Simulation summary

According to MACE-MPA-0 (machine-learned potential), In2GaSb3 [I-4m2] has an arithmetic mean of the Voigt and Reuss shear moduli of 19.83 GPa, a Hill-averaged Young's modulus of 51.66 GPa, an elastic stiffness coefficient c11 of 76.17 GPa, an elastic stiffness coefficient c12 of 17.97 GPa, an elastic stiffness coefficient c13 of 36.15 GPa and an elastic stiffness coefficient c33 of 60.37 GPa.

At the MACE-MPA-0 (machine-learned potential) level, LiBiO3 [R-3c] shows an arithmetic mean of the Voigt and Reuss shear moduli of 50.52 GPa, a Hill-averaged Young's modulus of 130.6 GPa, an elastic stiffness coefficient c11 of 180.1 GPa, an elastic stiffness coefficient c12 of 76.59 GPa, an elastic stiffness coefficient c13 of 70.44 GPa and an elastic stiffness coefficient c33 of 153.0 GPa.

According to PET-OMAD-S (machine-learned potential), C15 CaAl2 has an arithmetic mean of the Voigt and Reuss shear moduli of 36.46 GPa, a Hill-averaged Young's modulus of 89.37 GPa, an elastic stiffness coefficient c11 of 103.7 GPa, an elastic stiffness coefficient c12 of 29.60 GPa, an elastic stiffness coefficient c44 of 36.06 GPa and a Hill-averaged Poisson ratio of 0.226. As measured, CaAl2 (Fd-3m) has a Young's modulus of 85.5 GPa (nanoindentation) and a C11 of 97 GPa.

At the SevenNet-l3i5+D3(BJ) (machine-learned potential) level, ordered Ge0.2Si0.8C [R3m] shows an arithmetic mean of the Voigt and Reuss shear moduli of 125.6 GPa, a Hill-averaged Young's modulus of 315.4 GPa, an elastic stiffness coefficient c11 of 401.2 GPa, an elastic stiffness coefficient c12 of 156.2 GPa, an elastic stiffness coefficient c13 of 89.85 GPa and an elastic stiffness coefficient c33 of 461.7 GPa.